{"compound": "ZnSnSSe", "space_group": "P2/m", "method": "PBEsol", "elastic Debye temperature θD [K]": 247.1}
{"compound": "CuAl3As2Se2", "space_group": "P-4m2", "system": "on the lattice of CuAl3As2Te2", "method": "r2SCAN", "wavenumber of the lowest-lying optical phonon at the Brillouin zone centre (negative if imaginary) [1/cm]": 57.87}
{"compound": "La6MnZnN2", "space_group": "I4/mmm", "method": "HSE06", "remark": "doubtful: the cell and its end members may not have kept one structure", "ΔH_mix relative to La3ZnN (P4/mmm) and La3MnN (P4/mmm) [meV/atom]": 4.160}
{"compound": "Ni2CuIn4", "space_group": "I4/mmm", "method": "r2SCAN+rVV10", "volume [Å³ per atom]": 17.2}
{"compound": "RbZnLuBr6", "space_group": "P312", "method": "PBEsol", "C13 [GPa]": 10.41, "C33 [GPa]": 13.66, "C44 [GPa]": 5.44, "Voigt-Reuss-Hill Poisson ratio ν_VRH": 0.328, "longitudinal wave speed cL in a polycrystal [km/s]": 2.277, "transverse acoustic velocity vT in polycrystalline form [km/s]": 1.151}
{"compound": "Ni3CuSn2", "space_group": "P6/mmm", "method": "rSCAN", "remark": "doubtful: it includes the strain energy of another functional's geometry", "formation energy [eV per atom]": 0.02}
{"compound": "ScO2", "space_group": "C2/m", "system": "+1.5% uniaxial strain along [100]", "method": "r2SCAN", "strain energy [meV/atom]": 1.832, "stress along the uniaxial loading direction (positive for tension) [GPa]": 3.755}
{"compound": "SrPtAs2", "space_group": "P2/m", "method": "PBEsol", "bulk modulus B0 [GPa]": 65}
{"compound": "Pd2In3", "space_group": "P-3m1", "method": "PET-OMat-S (machine-learned potential)", "wavenumber of the lowest-lying optical phonon at the Brillouin zone centre (negative if imaginary) [1/cm]": 76.53}
{"compound": "ordered Ba0.5Sr0.5CdZn", "space_group": "P-3m1", "method": "PBEsol", "volume [Å³ per atom]": 27.9}
{"compound": "Be2Cd2ZnTe5", "space_group": "R3m", "method": "PBEsol", "remark": "doubtful", "ε∞ (isotropic average)": 8.436, "long-wavelength refractive index n∞ averaged over polarisation directions": 2.905}
{"compound": "alpha-Sb2Te3", "system": "shear strain of +2.4% between the [11-20] and [0001] directions", "method": "LDA", "remark": "without LO-TO splitting", "top zone-centre optical mode [1/cm]": 168, "measured": "unstrained Sb2Te3 (R-3m): highest zone-centre phonon 166.4 cm⁻¹ (Raman)"}